Formula, Space group, System, Theory, Remark, Result, measured
CuNi₅P, P4/mmm, -, r2SCAN, -, volumetric mass density 8.310 g cm⁻³; average nearest-neighbor distance 2.292 Å; length of lattice vector a 3.549 Å; c 6.156 Å; mean first-shell distance at the Ni site 2.386 Å, -
Rh2ZnNiBi8, I4/mmm, -, PBEsol, -, volumetric mass density 11.13 g cm⁻³; average nearest-neighbor distance 2.874 Å; length of lattice vector a 6.694 Å; c 13.33 Å; average nearest-neighbor distance at the 8-coordinate Ni site 2.863 Å, -
Ga₄Mn, Im3̄m, ε_biax = -1% in the (110) plane, PBEsol, not the ground state, volumetric mass density 6.718 g cm⁻³; average nearest-neighbor distance 2.373 Å; minimum first-shell coordination distance d_min of Mn 2.363 Å; distance from manganese to the furthest atom in its first coordination sphere 2.388 Å; εzz (z normal to the (110) plane) 0.565 %, -
PdGa2Br4Cl2, I4/mmm, -, PBEsol, -, volumetric mass density 4.614 g cm⁻³; average nearest-neighbor distance 2.611 Å; length of lattice vector a 7.066 Å; c 9.174 Å; average nearest-neighbor distance at the 12-coordinate Ga site 3.439 Å, -
PS₂, P4₂nm, -, r2SCAN+D3(BJ), -, volumetric mass density 1.804 g cm⁻³; average nearest-neighbor distance 2.057 Å; length of lattice vector a 13.25 Å; c 3.986 Å; average nearest-neighbor distance at the 2-coordinate P site 2.056 Å, -
Cr₄WMn, Pmma, -, PBEsol, -, volumetric mass density 10.12 g cm⁻³; average nearest-neighbor distance 2.455 Å; length of lattice vector a 4.724 Å; b-axis length 4.678 Å; c 6.634 Å; average nearest-neighbor distance at the 16-coordinate Mn site 2.772 Å, -
Zr₂Sn₂S₇Se, P3m1, -, r2SCAN+D3(BJ), -, volumetric mass density 4.325 g cm⁻³; average nearest-neighbor distance 2.577 Å; length of lattice vector a 3.679 Å; c 23.69 Å; average nearest-neighbor distance at the 6-coordinate Sn site 2.574 Å, -
CS2, Pnma, -, r2SCAN+D3(BJ), -, volumetric mass density 1.623 g cm⁻³; average nearest-neighbor distance 1.552 Å; length of lattice vector a 8.404 Å; b-axis length 6.521 Å; c 5.684 Å; mean first-shell distance at the S site 1.552 Å, CS2 (phase not stated): density 1.5539 g/cm³ (157.5 K)
double perovskite Sr2AlTaO6, Fm-3m, -, HSE06, -, volumetric mass density 6.747 g cm⁻³; average nearest-neighbor distance 2.089 Å; length of lattice vector a 7.784 Å; shortest Al nearest-neighbor distance 1.915 Å, a = 7.795 Å (polycrystal)
Cu₂InSb, P4/mmm, -, r2SCAN, -, volumetric mass density 7.706 g cm⁻³; average nearest-neighbor distance 2.694 Å; length of lattice vector a 3.809 Å; c 5.401 Å; average nearest-neighbor distance at the 6-coordinate Cu site 2.696 Å, -
indium(III) telluride, P3m1, -, r2SCAN+D3(BJ), -, volumetric mass density 5.534 g cm⁻³; average nearest-neighbor distance 2.783 Å; length of lattice vector a 4.475 Å; c 10.60 Å; shortest In nearest-neighbor distance 2.627 Å, "In2Te3 (β, F-43m): density 5.73 g/cm³ (300 K)"
BaSr₄S₅, I4/m, -, HSE06, -, volumetric mass density 3.758 g cm⁻³; average nearest-neighbor distance 3.002 Å; length of lattice vector a 9.669 Å; c 6.128 Å; average nearest-neighbor distance at the 6-coordinate Ba site 3.113 Å, -
In6IrTeSe, P-62c, -, r2SCAN, -, volumetric mass density 7.959 g cm⁻³; average nearest-neighbor distance 2.880 Å; length of lattice vector a 7.676 Å; c 8.895 Å; mean first-shell distance at the In site 3.294 Å, -
C₁₈H₁₀Se₄, P1̄, -, r2SCAN+D3(BJ), -, volumetric mass density 2.304 g cm⁻³; average nearest-neighbor distance 1.257 Å; length of lattice vector a 6.960 Å; b-axis length 7.440 Å; c 7.947 Å; mean first-shell distance at the Se site 1.857 Å, -
cubic barium titanate, -, ε_biax = -2.4% in the (001) plane, r2SCAN, -, volumetric mass density 6.248 g cm⁻³; average nearest-neighbor distance 2.129 Å; minimum first-shell coordination distance d_min of O 1.951 Å; distance from oxygen to the furthest atom in its first coordination sphere 2.036 Å; εzz (z normal to the (001) plane) 1.841 %, "unstrained BaTiO3 (cubic, Pm-3m): density 6.02 g/cm³"
AgInO, Cmme, -, PBEsol, -, volumetric mass density 7.400 g cm⁻³; average nearest-neighbor distance 2.154 Å; length of lattice vector a 6.899 Å; b-axis length 8.680 Å; c 3.578 Å; average nearest-neighbor distance at the 2-coordinate Ag site 2.107 Å, -